Simulation summary

* Ba2O21Se2Ta6 (C2/m, No. 12): r²SCAN rigidity modulus 55.1 GPa, E-modulus 146 GPa, Poisson's coefficient ν 0.33, calculated density 6.85 g/cm3, incompressibility K 138 GPa, universal anisotropy 0.72
* HoAlO3 (Pnma): r²SCAN rigidity modulus 128 GPa, E-modulus 321 GPa, Poisson's coefficient ν 0.25, calculated density 7.92 g/cm3, incompressibility K 216 GPa, universal anisotropy 0.22
* Al3C2O5Sc3 (P6_3/mmc, No. 194): r²SCAN rigidity modulus 124 GPa, E-modulus 306 GPa, Poisson's coefficient ν 0.24, calculated density 3.68 g/cm3, incompressibility K 195 GPa, universal anisotropy 0.04
* ScTiCu4ZnAl (P4/mmm): r²SCAN rigidity modulus 59.0 GPa, E-modulus 154 GPa, Poisson's coefficient ν 0.30, calculated density 6.59 g/cm3, incompressibility K 129 GPa, universal anisotropy 1.6
* AlCo2Gd2 (Immm, No. 71): r²SCAN rigidity modulus 30.3 GPa, E-modulus 80.7 GPa, Poisson's coefficient ν 0.33, calculated density 7.94 g/cm3, incompressibility K 78.0 GPa, universal anisotropy 0.22
* MgRh3Zr2 (P4/mmm, No. 123): r²SCAN rigidity modulus 35.8 GPa, E-modulus 99.2 GPa, Poisson's coefficient ν 0.39, calculated density 8.43 g/cm3, incompressibility K 145 GPa, universal anisotropy 6.7
* YCrO4 (yttrium chromate(V)) (I4_1/a, No. 88): r2SCAN+U rigidity modulus 61.9 GPa, E-modulus 164 GPa, Poisson's coefficient ν 0.32, calculated density 4.83 g/cm3, incompressibility K 154 GPa, universal anisotropy 0.53; vs experimental value: bulk modulus 151 GPa (powder, XRD in diamond-anvil cell)
* AsNdORu (P4/nmm, No. 129): r²SCAN rigidity modulus 51.7 GPa, E-modulus 134 GPa, Poisson's coefficient ν 0.30, calculated density 7.96 g/cm3, incompressibility K 105 GPa, universal anisotropy 0.74
* Mg4Zr (I4/mmm, No. 139): r²SCAN rigidity modulus 33.1 GPa, E-modulus 81.4 GPa, Poisson's coefficient ν 0.23, calculated density 2.81 g/cm3, incompressibility K 49.6 GPa, universal anisotropy 2.0
* AuInZr (F-43m, No. 216): r²SCAN rigidity modulus 55.9 GPa, E-modulus 145 GPa, Poisson's coefficient ν 0.30, calculated density 9.90 g/cm3, incompressibility K 119 GPa, universal anisotropy 0.16
* CaGaRh3Zn (P-6m2, No. 187): r²SCAN rigidity modulus 51.2 GPa, E-modulus 137 GPa, Poisson's coefficient ν 0.33, calculated density 7.91 g/cm3, incompressibility K 134 GPa, universal anisotropy 0.44
* HKO5Si2 (Pnma, No. 62): r²SCAN rigidity modulus 25.0 GPa, E-modulus 61.7 GPa, Poisson's coefficient ν 0.23, calculated density 2.43 g/cm3, incompressibility K 37.2 GPa, universal anisotropy 0.57; vs experimental value: HKO5Si2 (phase not stated): density 2.417 g/cm³ (orthorhombic)
* CoPO4 (Pnma): r2SCAN+U rigidity modulus 56.2 GPa, E-modulus 130 GPa, Poisson's coefficient ν 0.16, calculated density 3.82 g/cm3, incompressibility K 59.9 GPa, universal anisotropy 0.39
* SSn2Sr2Y2 (I4/mmm, No. 139): r²SCAN rigidity modulus 30.6 GPa, E-modulus 75.5 GPa, Poisson's coefficient ν 0.23, calculated density 4.51 g/cm3, incompressibility K 46.8 GPa, universal anisotropy 0.83
* La6AuIn (I4/mmm): r²SCAN rigidity modulus 16.4 GPa, E-modulus 43.0 GPa, Poisson's coefficient ν 0.32, calculated density 7.36 g/cm3, incompressibility K 38.8 GPa, universal anisotropy 0.34
* C3SiV6 (P2_1/m, No. 11): r²SCAN rigidity modulus 123 GPa, E-modulus 316 GPa, Poisson's coefficient ν 0.28, calculated density 5.68 g/cm3, incompressibility K 243 GPa, universal anisotropy 0.30
* In3Pd4Sc2 (P-3m1, No. 164): r²SCAN rigidity modulus 27.7 GPa, E-modulus 77.0 GPa, Poisson's coefficient ν 0.39, calculated density 8.77 g/cm3, incompressibility K 116 GPa, universal anisotropy 7.0
* Cu2RuSc3 (P4/mmm, No. 123): r²SCAN rigidity modulus 50.6 GPa, E-modulus 131 GPa, Poisson's coefficient ν 0.30, calculated density 5.99 g/cm3, incompressibility K 109 GPa, universal anisotropy 0.03
* InLa3Sn4 (Fmm2, No. 42): r²SCAN rigidity modulus 37.2 GPa, E-modulus 91.4 GPa, Poisson's coefficient ν 0.23, calculated density 7.04 g/cm3, incompressibility K 56.2 GPa, universal anisotropy 0.13
* Ir2NbSrTi (I-4m2, No. 119): r²SCAN rigidity modulus 47.0 GPa, E-modulus 127 GPa, Poisson's coefficient ν 0.35, calculated density 9.81 g/cm3, incompressibility K 137 GPa, universal anisotropy 0.22
* CoFeScZr (F-43m, No. 216): r²SCAN rigidity modulus 66.4 GPa, E-modulus 167 GPa, Poisson's coefficient ν 0.25, calculated density 6.58 g/cm3, incompressibility K 113 GPa, universal anisotropy 0.25
* MnNbPd2 (P4/mmm, No. 123): r²SCAN rigidity modulus 81.4 GPa, E-modulus 209 GPa, Poisson's coefficient ν 0.29, calculated density 9.85 g/cm3, incompressibility K 161 GPa, universal anisotropy 0.80
* Sc4C2Se (Cmcm): r²SCAN rigidity modulus 78.2 GPa, E-modulus 192 GPa, Poisson's coefficient ν 0.22, calculated density 4.16 g/cm3, incompressibility K 116 GPa, universal anisotropy 0.16
* Cs2CeO3 (Cmc21): r²SCAN rigidity modulus 13.9 GPa, E-modulus 37.0 GPa, Poisson's coefficient ν 0.33, calculated density 5.22 g/cm3, incompressibility K 36.8 GPa, universal anisotropy 1.7